Computed values

r²SCAN run on La2SiO4(CN2) [P-1, No. 2] (remark: without LO-TO splitting) finished: highest Γ-point phonon frequency = 2047 cm⁻¹
r²SCAN run on AgHg3SbO6 [R-3c, No. 167] (remark: without LO-TO splitting) finished: highest Γ-point phonon frequency = 676 cm⁻¹
r²SCAN run on BaF2 [P63/mmc] (remark: has imaginary modes; without LO-TO splitting) finished: highest Γ-point phonon frequency = 321 cm⁻¹; vs experiment: BaF2 (fluorite, Fm-3m): highest zone-centre phonon = 240.9 cm⁻¹ (single crystal, 300 K, Raman spectroscopy)
PBEsol+U run on AgZn(SO4)2 [C2/m] (remark: without LO-TO splitting) finished: highest Γ-point phonon frequency = 1155 cm⁻¹
r2SCAN+rVV10 run on potassium gold phosphide K5AuP2 [P63/mmc, No. 194] (remark: has imaginary modes; without LO-TO splitting) finished: highest Γ-point phonon frequency = 326 cm⁻¹
PBEsol+U run on strontium indium iridium oxide Sr2InIrO6 [C2/m, No. 12] (remark: without LO-TO splitting) finished: highest Γ-point phonon frequency = 740 cm⁻¹
r²SCAN run on CuMg(SeO3)2 [C2/m, No. 12] (remark: without LO-TO splitting) finished: highest Γ-point phonon frequency = 928 cm⁻¹
r2SCAN+U run on zinc manganese oxide ZnMnO3 [R-3, No. 148] (remark: without LO-TO splitting) finished: highest Γ-point phonon frequency = 679 cm⁻¹
r²SCAN run on PrBS3 [Pna21, No. 33] (remark: without LO-TO splitting) finished: highest Γ-point phonon frequency = 878 cm⁻¹
r²SCAN run on Ba7Cl2F12 [P-6, No. 174] (remark: without LO-TO splitting) finished: highest Γ-point phonon frequency = 340 cm⁻¹
r²SCAN run on GeSi2As4 [I-42m] (remark: without LO-TO splitting) finished: highest Γ-point phonon frequency = 427 cm⁻¹
r²SCAN run on calcium palladium oxide Ca2Pd3O8 [C2/m, No. 12] (remark: without LO-TO splitting) finished: highest Γ-point phonon frequency = 638 cm⁻¹
r²SCAN run on zinc beryllium selenide ZnBeSe2 [Pna21, No. 33] (remark: without LO-TO splitting) finished: highest Γ-point phonon frequency = 511 cm⁻¹
r²SCAN run on Zn3TeS2 [Cc, No. 9] (remark: without LO-TO splitting) finished: highest Γ-point phonon frequency = 314 cm⁻¹
r²SCAN run on La2Hf2O5S2 [I4/mmm, No. 139] (remark: without LO-TO splitting) finished: highest Γ-point phonon frequency = 868 cm⁻¹
r²SCAN run on intermetallic Pd2Al [Pnma, No. 62] (remark: without LO-TO splitting) finished: highest Γ-point phonon frequency = 310 cm⁻¹